Simulation summary

HSE06 gives a neutral Sr-on-Ba antisite (site 1 of 2) in Ba2SrPbSe4 (P2/m) (32-atom cell) a calculated largest energy gap near the Fermi level of 2.903 eV and a calculated E_gap (HOMO-LUMO) of 2.903 eV. HSE06 gives Cd4P7Te (P1) (middle pair) a calculated largest energy gap near the Fermi level of 1.125 eV and a calculated E_gap (HOMO-LUMO) of 1.125 eV. LDA predicts that In(Tl) in Cs2TlSb (P21/m) (25% In) has a calculated largest energy gap near the Fermi level of 0.274 eV and a calculated E_gap (HOMO-LUMO) of 0.274 eV. DD-RSH-CAM gives FrNaH2 (P4/nmm) a calculated largest energy gap near the Fermi level of 4.749 eV and a calculated E_gap (HOMO-LUMO) of 4.749 eV. PBEsol predicts that V(O)^× (6-fold site) in a sheet of H2Cd2O3 (28-atom cell) has a calculated largest energy gap near the Fermi level of 0.348 eV and a calculated E_gap (HOMO-LUMO) of 0.348 eV. HSE06 gives Te(S) (site 2 of 4) in Hg3Zn4S7 (I-4m2) (1 in 14) a calculated largest energy gap near the Fermi level of 1.400 eV and a calculated E_gap (HOMO-LUMO) of 1.400 eV. HSE06 predicts that MgHgZnS3 (P3m1) has a calculated largest energy gap near the Fermi level of 1.915 eV and a calculated E_gap (HOMO-LUMO) of 1.915 eV. HSE06 gives In(Si) in thortveitite-type Sc2Si2O7 (1 in 8) a calculated largest energy gap near the Fermi level of 5.670 eV, a calculated E_gap (HOMO-LUMO) of 0.145 eV, a cell spin magnetic moment of 1 Bohr magnetons and a largest local magnetic moment (spin contribution) of 0.266 Bohr magnetons. HSE06 predicts that LaAgGeTe3 (P21/m) has a calculated largest energy gap near the Fermi level of 1.485 eV and a calculated E_gap (HOMO-LUMO) of 1.485 eV. DD-RSH-CAM predicts that SrCuTaS4 (P21/m) has a calculated largest energy gap near the Fermi level of 4.011 eV and a calculated E_gap (HOMO-LUMO) of 4.011 eV. r2SCAN+D3(BJ)-ATM gives Ge(Sb) in Na4Ag2PSb (Amm2) (1 in 4) a calculated largest energy gap near the Fermi level of 0.289 eV and a calculated E_gap (HOMO-LUMO) of 0.000 eV. HSE06 gives Mg substituting for Y in perovskite YTiO3 (Pnma) (1 in 8) a calculated largest energy gap near the Fermi level of 2.859 eV, a calculated E_gap (HOMO-LUMO) of 0.418 eV, a cell spin magnetic moment of 7 Bohr magnetons and a largest local magnetic moment (spin contribution) of 0.723 Bohr magnetons. When undoped YTiO3 (Pnma) is measured, the band gap is 1.0 eV (Mott gap, approximate). HSE06 predicts that Ga substituting for Sn (site 3 of 3) in Sn3Ge2Si7 (P3m1) (1 in 9) has a calculated largest energy gap near the Fermi level of 0.573 eV and a calculated E_gap (HOMO-LUMO) of 0.000 eV. LDA gives V(S)^× (next to 1 Hf and 2 Zr) in a sheet of HfZr2S3Se3 (27-atom cell) a calculated largest energy gap near the Fermi level of 0.939 eV and a calculated E_gap (HOMO-LUMO) of 0.000 eV. HSE06 gives In(Pb) (site 2 of 2) in Pb2ZrTiO6 (R3m) (1 in 8) (remark: doubtful) a calculated largest energy gap near the Fermi level of 1.262 eV. GAM gives Sb(S) (site 4 of 7) in Cd4Zn3S7 (Imm2) (1 in 14) a calculated largest energy gap near the Fermi level of 0.880 eV and a calculated E_gap (HOMO-LUMO) of 0.000 eV. r2SCANh predicts that PbSi2C3 (P3m1) has a calculated largest energy gap near the Fermi level of 0.831 eV and a calculated E_gap (HOMO-LUMO) of 0.831 eV. DSH predicts that Te(V) in α-Zn3V2O8 (1 in 4) has a calculated largest energy gap near the Fermi level of 2.730 eV, a calculated E_gap (HOMO-LUMO) of 2.730 eV, a cell spin magnetic moment of 1 Bohr magnetons and a largest local magnetic moment (spin contribution) of 0.392 Bohr magnetons. Experiment gives undoped Zn3V2O8 (Cmce) a band gap of 2.96 eV (powder, UV-vis absorption edge with integrating sphere). HSE06 predicts that Ta substituting for Ag in AgGaTe2 (I-42d) (1 in 8) has a calculated largest energy gap near the Fermi level of 0.585 eV and a calculated E_gap (HOMO-LUMO) of 0.000 eV. In the lab, undoped AgGaTe2 (I-42d) shows a band gap of 1.15 eV. WC gives Au(Y) in Y2C3N6 (P-1) (1 in 6) a calculated largest energy gap near the Fermi level of 1.749 eV and a calculated E_gap (HOMO-LUMO) of 0.344 eV. RS-DDH predicts that InGaS3 (P61) has a calculated largest energy gap near the Fermi level of 3.428 eV and a calculated E_gap (HOMO-LUMO) of 3.428 eV. Measurements on it find a band gap of 2.73 eV (imaging spectroscopic ellipsometry). DD-RSH-CAM predicts that Bi(Se) in MgCd3Se2Te2 (Amm2) (1 in 8) (remark: doubtful) has a calculated largest energy gap near the Fermi level of 0.650 eV and a calculated E_gap (HOMO-LUMO) of 0.650 eV. BEEF-vdW predicts that LiAcSbH (P3m1) has a calculated largest energy gap near the Fermi level of 1.379 eV and a calculated E_gap (HOMO-LUMO) of 1.379 eV. HISS predicts that V(F)^× in CaMgPO4F (C2/c) (32-atom cell) has a calculated largest energy gap near the Fermi level of 4.654 eV, a calculated E_gap (HOMO-LUMO) of 2.502 eV, a cell spin magnetic moment of 1 Bohr magnetons and a largest local magnetic moment (spin contribution) of 0.047 Bohr magnetons. rev-vdW-DF2 predicts that InGaAl2Sb4 (Amm2) has a calculated largest energy gap near the Fermi level of 0.369 eV and a calculated E_gap (HOMO-LUMO) of 0.369 eV. LDA gives Hg(Zn) (site 3 of 3) in Zn3Mo2O9 (P21/m) (1 in 6) a calculated largest energy gap near the Fermi level of 2.860 eV and a calculated E_gap (HOMO-LUMO) of 2.860 eV. HSE06 gives Cu(S)^× in Cu3TeS3F (R3m) (32-atom cell) a calculated largest energy gap near the Fermi level of 0.387 eV and a calculated E_gap (HOMO-LUMO) of 0.000 eV. HSE06 gives Mg3HgS4 (P-43m) a calculated largest energy gap near the Fermi level of 2.994 eV and a calculated E_gap (HOMO-LUMO) of 2.994 eV. HSE06 predicts that In3PAs2 (P21) has a calculated largest energy gap near the Fermi level of 0.756 eV and a calculated E_gap (HOMO-LUMO) of 0.756 eV. As measured, In3PAs2 (alloy, F-43m) has a band gap of 0.7 eV (0 K, transmission edge and photoluminescence). r2SCAN gives Ge(B) in InAl2BP4 (Amm2) (1 in 4) a calculated largest energy gap near the Fermi level of 0.360 eV and a calculated E_gap (HOMO-LUMO) of 0.000 eV. DD-r2SCANH gives Be(Mg) in Mg2Cd3HgTe6 (P-4m2) (1 in 8) a calculated largest energy gap near the Fermi level of 1.849 eV and a calculated E_gap (HOMO-LUMO) of 1.849 eV. HSE12s predicts that a sheet of ZrTiS4 has a calculated largest energy gap near the Fermi level of 1.361 eV and a calculated E_gap (HOMO-LUMO) of 1.361 eV.